compound & space group & system & observed & theory & remark & result \\
\hline
CY₂ electride(101̄4) slab & R3̄m & - & CY2 (R-3m): work function = 2.9 eV (polycrystal, photoelectron spectroscopy) & r²SCAN+rVV10 & - & workfunction 2.8 eV \\
LaNi₄Th & P4/nmm & - & - & PBEsol & - & theoretical density 9.67 g cm⁻³; N(E_F) 0.44 per eV per atom \\
Lu2CCl2 & R-3m & - & - & r²SCAN+rVV10 & - & volume per atom 20 Å³ per atom \\
Br₆Cs₂LiSc & Fm3̄m & - & - & HSE06 & - & calculated E_g 4.4 eV \\
HfTiSe4 & P2/m & - & - & optB86b-vdW & - & theoretical density 6.47 g cm⁻³; energy relative to the most stable decomposition products 15 meV/atom; N(E_F) 0.17 per eV per atom \\
LaMgNi4 & F-43m & - & - & linear response in LDA & - & largest Stoner product 0.75 \\
RbLuBeF6 & P21/m & - & - & PET-MAD corrected by r²SCAN, by classical dynamics & an upper limit & log₁₀ of the MD-simulated 800 K F self-diffusivity D* (defect-free lattice, DFT-corrected machine-learning potential, may be an upper limit) -8.29 cm²/s; logarithm of the fluorine ion conductivity (or its upper limit) in the pristine crystal at 800 K -3.25 log₁₀ of S/cm \\
ClF₅LiSb & P1 & - & - & r²SCAN+rVV10 & - & electron density-of-states effective mass 0.99 mₑ; lightest principal electron mass 0.85 mₑ; electron effective mass in the heaviest direction 1.24 mₑ; splitting between the lowest and next conduction bands at the conduction band minimum 4.52 eV; hole density-of-states effective mass 9.33 mₑ; smallest principal effective mass of holes 4.31 mₑ \\
BaO₃Si(001) slab & P2₁2₁2₁ & - & - & r²SCAN+rVV10 & - & E_vac − E_VBM 5.2 eV \\
UAu2Pb & I4/mmm & - & - & r2SCAN & - & theoretical density 15.00 g cm⁻³; energy relative to the most stable decomposition products -3 meV/atom; cohesion energy 4.15 eV atom⁻¹; N(E_F) 0.42 per eV per atom \\
rock-salt CZr & Fm3̄m & - & - & PBE & - & calculated E_g 0.0 eV \\
Li2PbO3 & C2/c & (10-1) surface & - & band alignment in G0W0 (on r²SCAN's bands) & - & IP (G0W0) 6.83 eV; one-shot GW electron affinity at the most stable facet 4.23 eV \\
AlF₆Y & R3̄ & - & - & HSE06 & - & calculated direct band gap 10.33 eV \\
Si: the Si(001) surface with 2 Br and 1 H added, and 2 Si removed, structure 0f21bc & - & - & - & PBEsol & - & energy relative to the initial configuration 0.05 eV \\
PbZr₂ & I4/mmm & - & - & r2SCAN & - & formation enthalpy -0.3 eV atom⁻¹ \\
As2Se & Cmcm & - & - & r²SCAN+D4 & - & formation enthalpy 0.0 eV atom⁻¹ \\
Ge, doped with 10^20.3 cm⁻³ Ga, grown at 900 °C with 10^−2 bar of hydrogen, annealed at 675 °C & - & - & - & r²SCAN & - & log10 of the free hole concentration p in cm⁻³ 20.30; base-10 logarithm of the equilibrium solubility in cm⁻³ 20.94 \\
Ga₄Pd₃Sn₃ & Im3̄m & - & - & r²SCAN+rVV10 & - & theoretical density 8.36 g cm⁻³; energy relative to the most stable decomposition products 128 meV/atom; cohesion energy 3.86 eV atom⁻¹; N(E_F) 0.47 per eV per atom \\
CePa₃(111) slab & Pm3̄m & - & - & PBE & - & workfunction 3.2 eV \\
cubic Br₆Rb₂Sn & - & neutral V_Br defect & - & r²SCAN+rVV10 & - & change in total supercell magnetisation on introducing a vacancy 0.75 μB \\
Pt3Cu2Zn & Immm & - & - & r2SCAN & - & net spin moment 0.0 μB per atom \\
Al₂BaPt₂(112) slab & I4/mmm & - & - & r2SCAN & - & surface energy per unit area 1.0 J m-2 \\
Cr₂O₇Zn & C2 & neutral V_O defect & - & r²SCAN+U & - & change in total supercell magnetisation on introducing a vacancy 2 μB \\
H₂KNi₄Se₂ & Cmmm & - & - & PBE & - & theoretical density 5.71 g cm⁻³; cohesion energy 3.61 eV atom⁻¹; N(E_F) 0.82 per eV per atom \\
Li2MgGeO4 & Pmn21 & - & - & r2SCAN & - & formation enthalpy -2.4 eV atom⁻¹ \\
FeSi-type OsSi & P2₁3 & - & - & TASK & - & calculated difference between the minimum direct gap and the fundamental gap with the TASK functional 0.06 eV \\
AcN & Fm-3m & - & - & r2SCAN & - & volume per atom 21 Å³ per atom \\
HfO2: monoclinic HfO2 with 1 C, 1 N and 1 H added, and 1 O removed, structure 5a6667 & - & - & - & r2SCAN & - & energy relative to the initial configuration -1.23 eV \\
BrCLa & C2/m & - & - & r²SCAN+rVV10 & - & formation enthalpy -1.3 eV atom⁻¹ \\
Ba₆O₉Sb₄ & P3m1 & - & - & HSE06 & - & calculated E_g 1.5 eV \\
Ni₉S₁₀ & P3̄m1 & - & - & PBE & - & volume per atom 17 Å³ per atom \\
AgCa₂Pd₂(112) slab & Immm & - & - & r2SCAN & - & workfunction 3.3 eV \\